Simulation summary

| formula | symmetry | system | method | remark | result | expt. |
|---|---|---|---|---|---|---|
| Au2HgSiS2Se2 | Fmm2, no. 42 | - | DFT-r2SCAN | - | ΔHf -0.2 eV per atom | - |
| C4H8Cl2N8Zn | P2_1/c, no. 14 | under an applied pressure of 1.5 GPa | PBEsol+D3 | - | effective mass of electrons 2.26 m₀ | - |
| Ca3Fe2O4Cl2 | I4/mmm, no. 139 | - | PET-OMat-S (machine-learned potential) | - | elastic modulus C44 19.90 GPa; Poisson's ratio νH in the Hill approximation 0.286; longitudinal sound speed in the polycrystalline material 5.607 km/s; polycrystalline shear wave velocity 3.068 km/s; Debye temperature from elastic constants 408.4 K | - |
| Li3PO4 | P-43m, no. 215 | - | MS0 | - | volume 9 Å³/atom | Li3PO4 (Pnma): volume 9.85 Å³/atom (diffraction) |
| BaAgBi | P6_3/mmc, no. 194 | - | DFT-r2SCAN | - | VRH shear modulus G 24.67 GPa; VRH Young's modulus 60.95 GPa; elastic modulus C11 89.38 GPa; elastic modulus C12 31.54 GPa; elastic modulus C13 18.95 GPa; elastic modulus C33 48.17 GPa | - |
| MoGa | Pnma, no. 62 | - | DFT-PBEsol | - | calculated energy band gap 0.0 eV | - |
| ordered W0.25Mo0.75Se2 | P-6m2, no. 187 | (0001) plane strained biaxially by -3% | GFN1-xTB (tight binding) | doubtful: it relaxed to a cell whose proportions differ from the given one's by over 8% | mh* (harmonic average over directions) 1.120 m₀; E(ε) − E(0) 19.25 meV atom⁻¹; mean in-plane normal stress in the tension-positive convention -5.446 GPa | - |
| FeCo4Pt | P6/mmm, no. 191 | - | EAM (force field) | - | elastic modulus C44 32.40 GPa; Poisson's ratio νH in the Hill approximation 0.363; longitudinal sound speed in the polycrystalline material 5.009 km/s; polycrystalline shear wave velocity 2.320 km/s; Debye temperature from elastic constants 344.2 K | - |
| NiRe2O8 | P-3 | spins 120° spiral | DFT-HSE06 | - | largest local magnetic moment (spin contribution) 1.745 Bohr magnetons; total energy relative to the ferromagnetically initialised calculation -0.423 meV per Ni atom | - |
| Ni2Cu | P-3m1 | -1.5% biaxial strain in the (0001) plane | PBEsol+SOC | - | calculated energy band gap 0.0 eV | - |
| CoNi6Sb | P4/mmm | - | PET-OMat-S (machine-learned potential) | - | bulk modulus 178 GPa | - |
| CoTi2S4 | C2/m, no. 12 | under an applied pressure of 2 GPa | GFN1-xTB (tight binding) | doubtful: it relaxed to a cell whose proportions differ from the given one's by over 8% | volume 15 Å³/atom | - |
| ordered BaHf0.5Zr0.5F6 | C222, no. 21 | - | DFT-HSE06 | - | calculated energy band gap 8.9 eV | - |
| NbMo3SSe7 | P3m1, no. 156 | (0001) plane strained biaxially by -1.6% | r2SCAN+rVV10 | - | volume 20 Å³/atom | - |
| RbTlZn2Sb2 | P-3m1, no. 164 | - | DFT-r2SCAN | - | volume 31 Å³/atom | - |
| Pb5ZnSTe5 | P3m1, no. 156 | in the Hg5ZnSTe5 lattice | DFT (LDA) | - | D(E) averaged from about 0.4 eV below to about 0.4 eV above EF 0.288 states/eV per atom | - |